{"formula": "trigonal In₆N₃PAs₂", "sg": "P31m, no. 157", "case": "external pressure of 2 GPa", "xc": "BLYP", "computed band-gap energy [eV]": 0.00}
{"formula": "tetragonal RbCl₂F", "sg": "P4/mmm, no. 123", "xc": "LAK", "computed band-gap energy [eV]": 3.02}
{"formula": "monoclinic Bi₂Sc₆SbS₃", "sg": "C2/m, no. 12", "case": "under uniaxial strain of +1.6% in the [010] direction", "xc": "DFT-r2SCAN", "computed band-gap energy [eV]": 0.00}
{"formula": "rhombohedral Ga₅N₃As₂", "sg": "R3m, no. 160", "case": "external pressure of 7.5 GPa", "xc": "DFT-r2SCAN", "computed band-gap energy [eV]": 0.00}
{"formula": "trigonal NaCs₂At₃", "sg": "P3̄m1, no. 164", "xc": "DFT-r2SCAN", "computed band-gap energy [eV]": 3.38}
{"formula": "orthorhombic GaInS₃", "sg": "Cmc2₁, no. 36", "expt.": "GaInS3 (P61): band gap = 2.73 eV (imaging spectroscopic ellipsometry)", "xc": "DFT (LDA)", "computed band-gap energy [eV]": 1.54}
{"formula": "rhombohedral AlGa₃Mg₂O₈", "sg": "R3m, no. 160", "xc": "r²SCAN+rVV10", "computed band-gap energy [eV]": 3.96}
{"formula": "rhombohedral Cu₂PdCa", "sg": "R3m, no. 160", "xc": "DFT-HSE06", "computed band-gap energy [eV]": 0.00}
{"formula": "orthorhombic ZnCaBaTe₃", "sg": "Cmcm, no. 63", "case": "strained +6.75% in shear between [001] and [100]", "xc": "DFT-HSE06", "computed band-gap energy [eV]": 1.99}
{"formula": "tetragonal SrGa₂Se₄ (strontium selenogallate)", "sg": "I422, no. 97", "xc": "DFT-HSE06", "computed band-gap energy [eV]": 2.81}
{"formula": "SrNbNO2", "sg": "P4mm", "expt.": "SrNbNO2 (alloy, I4/mcm): band gap = 1.9 eV (optical absorption edge)", "xc": "Hartree-Fock", "remark": "doubtful: it relaxed to a cell whose proportions differ from the given one's by over 8%", "computed band-gap energy [eV]": 11.27}
{"formula": "orthorhombic AlBN₂", "sg": "Pmn2₁, no. 31", "case": "under biaxial strain of -1% in the (001) plane", "xc": "DD-PBE0", "computed band-gap energy [eV]": 6.09}